Calculated properties

- orthorhombic BaPbTi2O6 (Pmm2): HSE06 calculated electronic band gap 3.57 eV
- orthorhombic SnGeSi2O8 (Pmmm): rigid-ion Morse (force field) atomic volume 9.5 Å^3/atom
- YCl3 (Pm-3m): PET-OMat-S (machine-learned potential) atomic volume 36.8 Å^3/atom; vs experiment: YCl3 (C2/m): volume 31.05 Å³/atom (diffraction)
- HfPtSe4 (P2/m), +2% biaxial strain in the (100) plane: PBE (remark: doubtful: the gap is so narrow that the bands may be crossed or inverted) calculated E_g (direct) 0.587 eV
- trigonal Ge2PbC3 (P3m1): r2SCAN electronic DOS in a window of about ±0.2 eV centered on the Fermi energy 0.143 states/eV per atom
- tetragonal SnSi3 (P-4m2), -1% biaxial strain in the (110) plane: SevenNet-0 (machine-learned potential) atomic volume 23.0 Å^3/atom
- B1 RbI, at 1 GPa: PBEsol atomic volume 45.0 Å^3/atom; vs experiment: RbI (Fm-3m) at ambient pressure: volume 49.47 Å³/atom (diffraction)
- cubic Au2AgCu (Fm-3m), on the lattice of Pt2AgCu: WC electronic DOS in a window of about ±0.2 eV centered on the Fermi energy 0.262 states/eV per atom, Fermi velocity averaged over the Fermi surface 13.13 10⁵ m/s
- tetragonal In3P2As (I-4m2), -1.6% biaxial strain in the (100) plane: PET-OMat-S (machine-learned potential) total energy per atom referenced to zero strain 4.874 meV atom⁻¹, average in-plane normal stress (+ tensile, − compressive) -1.802 GPa
- ZnSiN2 (P3m1), at 4.5 GPa: PBE unit-cell edge length a 3.049 Å, c-axis lattice parameter 5.226 Å, ρ 4.795 g/cm³, average nearest-neighbour interatomic distance 1.784 Å, minimum first-shell distance around Zn 1.944 Å, longest Zn bond length in the first coordination shell 2.085 Å
- Mn2FeNi (P4/mmm): MEAM (force field) elastic stiffness constant C11 142.5 GPa, elastic stiffness constant C12 175.0 GPa, elastic stiffness constant C13 138.7 GPa, elastic stiffness constant C33 195.8 GPa, elastic stiffness constant C44 97.96 GPa
- CoNiSi2 (Pmn21): PBE atomic volume 12.0 Å^3/atom
- rhombohedral ZrTaC2 (R-3m), +2.4% uniaxial strain along [0001]: PBEsol electronic DOS in a window of about ±0.2 eV centered on the Fermi energy 0.287 states/eV per atom, Fermi velocity averaged over the Fermi surface 7.253 10⁵ m/s, total energy per atom referenced to zero strain 9.056 meV atom⁻¹, longitudinal stress in uniaxial tension (+) or compression (−) 10.51 GPa
- cubic Na3SbSe4 (I-43m), +1% biaxial strain in the (001) plane: PBEsol ρ 4.091 g/cm³, average nearest-neighbour interatomic distance 2.710 Å, minimum first-shell distance around Sb 2.502 Å, longest Sb bond length in the first coordination shell 2.502 Å, strain component in the direction normal to (001) -0.772 %
- monoclinic Pb3SnO4 (Pm), +1% biaxial strain in the (001) plane: r2SCAN+rVV10 calculated electronic band gap 1.91 eV
- ThGa2 (I41/amd), +1.6% biaxial strain in the (001) plane: MACE-MPA-0 (machine-learned potential) total energy per atom referenced to zero strain 6.918 meV atom⁻¹, average in-plane normal stress (+ tensile, − compressive) 3.014 GPa
- SnTe (P63/mmc): PET-OMat-S (machine-learned potential) atomic volume 41.3 Å^3/atom; vs experiment: SnTe (Fm-3m): volume 31.11 Å³/atom (diffraction)
- tetragonal Mg2ZnO3 (I4/mmm), +1.6% biaxial strain in the (001) plane, other dimensions held: PBEsol orientationally averaged effective hole mass (harmonic average) 0.868 m₀, total energy per atom referenced to zero strain 5.204 meV atom⁻¹, average in-plane normal stress (+ tensile, − compressive) 5.640 GPa
- cubic FeRhAl2 (Fm-3m), on the lattice of LiRhAl2: PET-OMat-S (machine-learned potential) polycrystalline longitudinal sound velocity 5.681 km/s, aggregate shear-wave velocity V_S 3.370 km/s, Debye temperature Θ_D from the average sound velocity 464.3 K
- trigonal Pt2SSeTe2 (P3m1): revPBE electronic DOS in a window of about ±0.2 eV centered on the Fermi energy 0.299 states/eV per atom
- PtCoSi4 (P4/mmm): PBEsol calculated electronic band gap 0.00 eV
- rhombohedral EuPbS2 (R-3m), -4.5% biaxial strain in the (0001) plane: r2SCAN net magnetic moment μ 1.75 μ_B/atom
- β′-MoO3: rVV10 unit-cell edge length a 7.449 Å, cell length b 7.461 Å, c-axis lattice parameter 10.54 Å, ρ 4.475 g/cm³, average nearest-neighbour interatomic distance 1.775 Å, lattice parameter β (conventional cell) 133.2 degrees; vs experiment: a = 7.425 Å (neutron powder diffraction, on the paper's own axes); MoO3 (rhombic, Pnma): density 4.7 g/cm³
- rhombohedral Ba2N (R-3m): rSCAN (remark: doubtful: it includes the strain energy of another functional's geometry) enthalpy of formation -0.61 eV/atom
- cubic In (Pm-3m), at 1 GPa: PBEsol electronic DOS in a window of about ±0.2 eV centered on the Fermi energy 0.554 states/eV per atom, Fermi velocity averaged over the Fermi surface 13.22 10⁵ m/s
- monoclinic SrTaZn4Sb4 (P2/m): r2SCAN electronic DOS in a window of about ±0.2 eV centered on the Fermi energy 0.369 states/eV per atom
- hexagonal SrMnO3 (P6_3/mmc), on the lattice of BaMnO3: HSE06 net magnetic moment μ 0.60 μ_B/atom
- orthorhombic HfZrGe2O8 (C222): PBE ρ 5.906 g/cm³, average nearest-neighbour interatomic distance 1.951 Å, unit-cell edge length a 5.454 Å, cell length b 10.27 Å, c-axis lattice parameter 5.453 Å, ⟨d⟩ from the Ge site to its 6 NNs 1.949 Å
- orthorhombic HfTiGe2Si2 (F222): PET-OMAD-S (machine-learned potential) (remark: without LO-TO splitting) highest optical phonon frequency at Γ 328 cm⁻¹
- Hf2ZrNbO8 (Amm2), +3% shear strain between [001] and [010]: r2SCAN calculated electronic band gap 0.00 eV
- monoclinic CdHgZn2S4 (Cm), -3% biaxial strain in the (100) plane: PBE effective mass of electrons 0.12 m₀
- orthorhombic Ga3AlAs4 (Amm2): MS2 (remark: doubtful: it includes the strain energy of another functional's geometry) total-energy difference E − E(ordered Pmm2) -0.064 meV atom⁻¹